DFT results

At the DFT-r2SCAN level, CaLaIrCu in Amm2 shows a ΔH_f of -0.4 eV/atom.

According to DFT-r2SCAN, Y2Ru2In in Immm has a ΔH_f of -0.4 eV/atom.

At the DFT-r2SCAN level, ScSeO4 in Pc shows a ΔH_f of -2.0 eV/atom.

At the DFT-r2SCAN level, Ca3Al in Pnma shows a ΔH_f of -0.1 eV/atom.

According to DFT-r2SCAN, Ag2PtF8 in C2/m has a ΔH_f of -1.4 eV/atom.

According to r2SCAN+rVV10, NpO2I in P2_1/m has a ΔH_f of -2.6 eV/atom.

According to DFT-r2SCAN, Rb2GdTmO4 in P-3m1 has a ΔH_f of -2.9 eV/atom.

According to DFT-r2SCAN, AgGa3(BO3)4 in R32 has a ΔH_f of -2.0 eV/atom.

At the DFT-r2SCAN level, Mn3NiP2 in Pmc2_1 shows a ΔH_f of -0.6 eV/atom.

At the DFT-r2SCAN level, Cs3Ca4F12 in Im-3m shows a ΔH_f of -3.6 eV/atom.

According to DFT-r2SCAN, Cu3Au2Ga in Cmmm has a ΔH_f of -0.1 eV/atom.

According to r2SCAN+rVV10, KYb(C2O4)2·4H2O in C2/c has a ΔH_f of -1.5 eV/atom.

According to DFT-r2SCAN, TiNb8 in I4/mmm has a ΔH_f of 0.0 eV/atom.

At the r2SCAN+rVV10 level, Rb2RhCl4F2 in C2/m shows a ΔH_f of -1.8 eV/atom.

According to DFT-r2SCAN, Y2Ni3CuSn4 in P-4m2 has a ΔH_f of -0.5 eV/atom.

Experimentally, BaS (Fm-3m) has a formation enthalpy of -460 kJ/mol (298 K, tabulated standard enthalpy). According to r2SCAN+rVV10, BaS in P6_3/mmc has a ΔH_f of -2.4 eV/atom.